First-principles data

| compound | symmetry | system | experimental value | method | result |
|---|---|---|---|---|---|
| Zr2MoS6 | C2/m | - | - | LDA+SOC | total magnetic moment per atom 0.10 μB per atom |
| TiV₅ | C2/m, No. 12 | - | - | r²SCAN | volume 13.9 Å3/atom |
| FeMn₄Ge₃ | P4/mmm, No. 123 | - | Mn0.8Fe0.2Ge0.6 (alloy, P63/mcm): saturation moment per atom 1.469 μB (saturation moment per metal atom) | rev-vdW-DF2 | total magnetic moment per atom 0.89 μB per atom |
| SrPtP | P6̄m2, No. 187 | - | - | r²SCAN | density 7.888 g/cm^3; ⟨d_NN⟩ 2.670 angstrom; a 4.097 angstrom; lattice parameter c 4.543 angstrom; average distance from the Sr site to its 12 nearest neighbors 3.279 angstrom |
| Sr₂ScTaO₆ | R3̄, No. 148 | - | - | GGA-PBEsol | static k value 48.9 |
| PtSSe | C2/m, No. 12 | +1.2% biaxial strain in the (100) plane | - | PET-OMat-S+D3(BJ) (machine-learned potential) | total energy per atom referenced to zero strain 3.551 meV atom⁻¹; average in-plane stress (tensile positive) 2.218 GPa |
| In₂Ga₃N₅ | Imm2, No. 44 | - | - | HSE06 | formation energy per atom -0.25 eV atom⁻¹ |
| rhombohedral alite (Ca₃SiO₅) | - | -0.5% uniaxial strain along [0001] | - | HSE06 | computed E_g 4.80 eV |
| V₆Al₂C | Immm, No. 71 | - | - | HSE06 | DOS near E_F (about ±0.2 eV) 0.302 states/eV per atom |
| FrCs₄HBr₄ | I4/m, No. 87 | - | - | r²SCAN+rVV10 | volume 44.9 Å3/atom |
| Hf3ZrV4Ge4 | I4mm | - | - | GGA-PBEsol | DOS near E_F (about ±0.4 eV) 0.464 states/eV per atom; Voigt–Reuss–Hill shear modulus 82.07 GPa; E_VRH 211.5 GPa; highest zone-center phonon frequency of the computed cell 319.9 cm⁻¹; enthalpy of mixing ΔH_mix from the P4/nmm end members HfVGe and ZrVGe 0.350 meV atom⁻¹; VRH Poisson's ratio 0.288 |
| Ta2NbWGe2Si6 | I4mm | - | - | PBEsol+DMFT | highest long-lived on-site d-electron moment in the paramagnetic (PM) phase 0.099 μ_B; largest instantaneous d-electron local moment 1.714 μ_B; effective mass enhancement 1.020 |